With GGA-PBEsol, we obtain for Ca2Ga4SO7 (R3m, No. 160) a calculated band gap of 2.0 eV.
Calculations on FrAlTe2 (P63/mmc, No. 194) with HSE yield a m_e* of 0.30 m₀.
With GGA-PBEsol, we obtain for In2B3N5 (I-4m2, No. 119) (remark: doubtful: two programs disagree under PBEsol) a static relative permittivity of 19.
With PET-OMat-S (machine-learned potential), we obtain for TaCr7 (I4/mmm, No. 139) an average volume per atom of 12 Å³ per atom.
With r²SCAN, we obtain for Sc2InYN4 (Cmmm, No. 65) (remark: doubtful) a hole effective mass m_h* harmonically averaged over directions of 0.475 m₀.
With HSE12, we obtain for IrNi (Pm-3m) a ν_VRH of 0.370.
With r²SCAN, we obtain for CdSnAsSb (Cc, No. 9) a lowest zone-center optical phonon frequency (negative if imaginary) of 39.05 cm^-1.
With GGA-PBEsol, we obtain for YLuTaAsO8 (I-4m2) a heat of formation of -2.8 eV/atom.
Calculations on BaReF6 (R-3, No. 148) with r²SCAN yield a highest spin magnetic moment among all atomic sites of 1.782 μ_B.
Calculations on NbPtSi2 (P4/nmm, No. 129) with r²SCAN yield a heat of formation of -0.5 eV/atom.
Calculations on Pb2GeSi (P3m1) with HSE yield a calculated band gap of 0.0 eV.
Calculations on YPdAs (P63mc, No. 186) with TPSS yield a N(E) within ~0.2 eV of E_F of 0.189 states/eV per atom.
With HSE, we obtain for MgO (I4/m) an average volume per atom of 14 Å³ per atom. In the lab, MgO (Fm-3m) shows a volume of 9.34 Å³/atom (diffraction).
Calculations on WHfZrO6 (P312, No. 149) with GGA-PBEsol yield a heat of formation of -2.7 eV/atom.
Calculations on B2 YIn with GGA-PBEsol yield an average volume per atom of 25 Å³ per atom. When it is measured, the volume is 27.65 Å³/atom (diffraction).
With LDA, we obtain for MgLaAuGa (F-43m, No. 216) a calculated band gap of 0.0 eV.
With HSEsol, we obtain for MoCoRh5Ga (Pmmm, No. 47) a calculated band gap of 0.0 eV.
With GGA-PBEsol, we obtain for Ba2Zn2AsSbF2 (P4mm, No. 99) (remark: without LO-TO splitting) a highest-frequency Γ mode without LO–TO splitting of 253 cm^-1.
Calculations on hexagonal molybdenum ditelluride with rVV10 (remark: doubtful: two programs disagree under rVV10) yield a c-axis κ_lat at room temperature of 2.135 W/(m K). In the lab, it shows a thermal conductivity of 2.5 W/(m K) (single crystal, along c, 300 K, TDTR).
Calculations on TiTaWRh (F-43m, No. 216) with MVS (remark: doubtful) yield a N(E) within ~0.2 eV of E_F of 0.315 states/eV per atom.
Calculations on CaLuRh2 (Cmmm, No. 65) with HSE yield an average volume per atom of 19 Å³ per atom.
With optB88-vdW, we obtain for TiSeTe (P3m1, No. 156) (using the MnSeTe cell parameters) a N(E) within ~0.2 eV of E_F of 0.480 states/eV per atom and a mean carrier speed at the Fermi energy of 2.510 10⁵ m/s.
Calculations on CoNi3Al2 (P2/m, No. 10) with r²SCAN yield a crystallographic density D_x of 6.987 g cm⁻³, an average nearest-neighbour interatomic distance of 2.458 Å, an a-axis lattice constant of 4.133 Å, a lattice parameter b of 2.722 Å, a lattice parameter c of 6.193 Å and an angle between the a and c axes of the conventional cell of 99.68 °.
Calculations on HfZrB4 (Pmma, No. 51) (superlattice with a 2 + 2 repeat) with HSE (remark: doubtful: it includes the strain energy of another functional's geometry) yield a heat of formation of -1.1 eV/atom.